First-principles data

At the MGGAC level, WPt2Se3Te3 (space group Cm) (at 4 GPa) shows a DOS near E_F (about ±0.2 eV) of 0.601 states/eV per atom.
According to DFT (PBEsol), Al₃P₂Sb (space group Immm, orthorhombic) has a mean atomic volume of 18.3 Å³/atom.
According to DFT (PBEsol), AgBiSb₂Te₄ (space group Fmmm, orthorhombic) has a DOS near E_F (about ±0.4 eV) of 0.455 states/eV per atom.
At the DFT (r2SCAN) level, NiMn2NbO6 (space group P1) shows a heat of formation of -2.14 eV/atom.
According to MACE-MPA-0 (machine-learned potential), TiCoCu (space group Cmcm, orthorhombic) has a mean atomic volume of 12.8 Å³/atom.
According to evGW0@r2SCAN, Zn3S2Se (space group P63mc) (at 2 GPa) has a computed band gap E_g of 3.33 eV.
According to DFT (PBEsol), Sm₂O₂Se (space group P3̄m1, trigonal) has a calculated density of 7.654 g/cm^3, a mean nearest-neighbor separation of 2.441 Å, a cell parameter a of 3.874 Å, a c lattice constant of 6.871 Å and an average distance from the Sm site to its 4 nearest neighbors of 2.307 Å. As measured, Sm2O2Se (P-3m1) has a = 3.922 Å (single crystal, 100 K, single-crystal X-ray diffraction).
At the rSCAN level, LiCu7O4 (space group C2/m) (remark: doubtful: it includes the strain energy of another functional's geometry) shows a heat of formation of -0.68 eV/atom.
At the DFT (r2SCAN) level, Al₄BNP₄ (space group R3m, rhombohedral) shows a mean atomic volume of 16.5 Å³/atom.
According to HSE06+D3, Tl2O2ClBr (space group Pmm2) (remark: doubtful) has an orientationally averaged effective hole mass (harmonic average) of 1.065 m0.
According to hybrid DFT (HSE06), CsRb₂ReO₄ (space group I4̄, tetragonal) has a computed band gap E_g of 3.34 eV.
According to DFT (PBEsol), BaNiGe₂ (space group Cmcm, orthorhombic) (in the unit cell of BaNiSn₂) has a DOS near E_F (about ±0.2 eV) of 0.748 states/eV per atom, a Hill-averaged shear modulus G_H of 11.50 GPa, a polycrystalline Young's modulus (Hill) of 29.58 GPa, a ν_VRH of 0.285, a longitudinal sound speed in the polycrystalline material of 2.615 km/s and a transverse wave speed c_T in a polycrystalline solid of 1.433 km/s.
According to rev-vdW-DF2, ordered Zr₀.₅Ti₀.₅SeHBr (space group R3m, rhombohedral) (-2.25% (0001) biaxial strain, out-of-plane dimension fixed) has an E_strain of 11.92 meV atom⁻¹ and a ⟨σ_∥⟩ (tension positive) of -4.875 GPa.
At the DD-r2SCANH level, W₇O₆F₃₀ (space group R3̄, rhombohedral) (in the unit cell of Te₇O₆F₃₀) shows a computed lowest direct bandgap of 6.370 eV.
At the DFT (PBEsol) level, Fe5Pt4Mn (space group Pmmm) shows a heat of formation of -0.09 eV/atom.
According to rev-vdW-DF2, Ba₄Zn₆TlInSn₈ (space group I4̄2m, tetragonal) (remark: doubtful) has a DOS near E_F (about ±0.4 eV) of 0.266 states/eV per atom.